Simulation summary

Task: estimate the rev-vdW-DF2 result for Ge2Sn9C in P3m1.
Answer: mean atomic volume 32 Å³ per atom

Q: What does DFT-PBEsol give for Ta2W2CN in No. 10?
A: The mean atomic volume is 13 Å³ per atom.

Task: estimate the PBE+D3 result for In2Ga2Se3Te in No. 156.
Answer: mean atomic volume 29 Å³ per atom

Q: What does DFT-r2SCAN give for osmium trioxide in No. 221 (remark: doubtful: two programs disagree under PBEsol)?
A: The mean atomic volume is 13 Å³ per atom.

Q: What does DFT-PBEsol give for HfTiMo2Si4 in No. 6?
A: The mean atomic volume is 15 Å³ per atom.

Q: What does GFN1-xTB (tight binding) give for SnSi2 in I4/mmm?
A: The mean atomic volume is 17 Å³ per atom.

Task: estimate the MACE-MPA-0 (machine-learned potential) result for SrMg in No. 221.
Answer: mean atomic volume 37 Å³ per atom

Q: What does WC give for ordered Si0.5Ge0.5 in No. 119 (+3% uniaxial strain parallel to [110])?
A: The mean atomic volume is 22 Å³ per atom.

Q: What does PET-OMat-S (machine-learned potential) give for ReMnAl2Pb2 in No. 115?
A: The mean atomic volume is 20 Å³ per atom.

Task: estimate the MACE-MPA-0 (machine-learned potential) result for Sn2SiGeO8 in Pmmn.
Answer: mean atomic volume 11 Å³ per atom

Task: estimate the PET-OMat-S+D3(BJ) (machine-learned potential) result for ordered MgTe0.75S0.25 in No. 8.
Answer: mean atomic volume 30 Å³ per atom

Q: What does DFT-PBEsol give for iron(III) tantalate in No. 22 (+0.8% uniaxial strain parallel to [100])?
A: The mean atomic volume is 12 Å³ per atom.

Q: What does PET-OMat-S (machine-learned potential) give for V2NbMoO8 in Cmmm (remark: doubtful: it relaxed to a cell whose proportions differ from the given one's by over 8%)?
A: The mean atomic volume is 11 Å³ per atom.

Task: estimate the PET-MAD-S 1.6 (machine-learned potential) result for SnHf3O8 in No. 156.
Answer: mean atomic volume 30 Å³ per atom

Q: What does DFT-PBEsol give for Au4InBi in R3 (-3% uniaxial strain along [0001])?
A: The mean atomic volume is 20 Å³ per atom.

Q: What does rSCAN give for zinc-blende gallium arsenide in No. 216?
A: The mean atomic volume is 23 Å³ per atom.
Experimentally, it has a volume of 22.59 Å³/atom (diffraction).

Task: estimate the SevenNet-0 (machine-learned potential) result for MnAs2O6 in P-31m (-2.4% uniaxial strain along [11-20]).
Answer: mean atomic volume 11 Å³ per atom

Q: What does DFT-PBE give for Ag2ClBr in R-3m?
A: The mean atomic volume is 23 Å³ per atom.

Task: estimate the DFT-PBEsol result for AlBN2 in No. 156 (ε_biax = -1.2% in the (0001) plane).
Answer: mean atomic volume 8 Å³ per atom

Q: What does r2SCAN+D3(BJ) give for zinc-blende CdTe in F-43m (-0.5% uniaxial strain along [111])?
A: The mean atomic volume is 34 Å³ per atom.
Measurements on unstrained CdTe (F-43m) find a volume of 34.01 Å³/atom (diffraction).

Task: estimate the DFT-PBE result for Zr5NbC3N3 in No. 156.
Answer: mean atomic volume 12 Å³ per atom

Task: estimate the PET-MAD-S 1.6 (machine-learned potential) result for ThGa in No. 62 (-1.5% uniaxial strain parallel to [001]).
Answer: mean atomic volume 25 Å³ per atom
Measurements on unstrained ThGa (Pnma) find a volume of 25.58 Å³/atom (diffraction).

Task: estimate the DFT (LDA) result for zinc-blende indium phosphide in No. 216 (ε_biax = +1.2% in the (110) plane).
Answer: mean atomic volume 25 Å³ per atom
When unstrained InP (F-43m) is measured, the volume is 25.41 Å³/atom (diffraction).

Q: What does DFT-PBE give for manganese nickel nitride in No. 115?
A: The mean atomic volume is 11 Å³ per atom.
Experimentally, Mn3NiN (Pm-3m) has a volume of 11.74 Å³/atom (diffraction).